How well do first-principles methods describe C3H8ON2 (P21212)?

Volume: calculated: r2SCAN+rVV10 8.01 Å³/atom | lab: 8.77 Å³/atom (150 K, diffraction)